Formula & Symmetry & Case & Method & Remark & Result & measured \\
\hline
TiO2 & - & (001) film, about 9 Å thick, with Se for the outermost O & DFT-PBEsol & - & mean distance to the closest neighbouring atom 1.916 angstrom; geometric thickness (center to center of the outermost atoms) 9.628 angstrom; first-neighbor distance from a substitutional site to the film's host atoms 2.399 angstrom & - \\
tantalum niobium nitride (Ta$_5$NbN$_6$) & No. 189 & (10-10) surface, t$_{film}$ = 4.5 Å & DFT-PBE & - & density of states N(E) averaged over approximately E$_F$ ± 0.2 eV 0.907 states/eV per atom & - \\
clausthalite (PbSe) & - & (110) surface, t$_{film}$ = 8.7 Å & DFT-PBEsol & - & VBM depth below vacuum 4.8 eV & - \\
NiAl & R-3m & - & DFT-PBEsol & - & volume 12 A^3/atom & NiAl (Pm-3m): volume 11.96 Å³/atom (diffraction) \\
rock-salt HfC & Fm-3m & Sc substituting for Hf, 1 in 16 & DFT (LDA) & - & energy of substitution 1.1 eV & - \\
AuAg3 & P-6m2 & neutral Au vacancy, 36-atom cell & DFT-PBEsol & - & density of states N(E) averaged over approximately E$_F$ ± 0.4 eV 0.310 states/eV per atom & - \\
VPtNi intermetallic & No. 44 & (010) surface, t$_{film}$ = 5.5 Å & r2SCAN+SOC & - & computed energy band gap 0.0 eV & - \\
Au$_4$CoCuSn$_2$ intermetallic & No. 107 & - & SevenNet-l3i5 (machine-learned potential) & - & heat of formation 0.1 eV/atom & - \\
Zr$_3$Te$_2$S & No. 155 & (10-10) surface, t$_{film}$ = 5.5 Å & HSE03 & - & computed energy band gap 0.0 eV & - \\
PdSn & Pnma & (001) surface, 9.4 Å film & DFT-PBEsol & - & workfunction 4.3 eV & - \\
calcium antimonide (CaSb$_2$) & No. 11 & - & WC & doubtful & volume 28 A^3/atom & - \\
Rh$_2$Sn intermetallic & No. 62 & (010) surface, t$_{film}$ = 4.2 Å & revPBE & - & density of states N(E) averaged over approximately E$_F$ ± 0.2 eV 1.050 states/eV per atom & - \\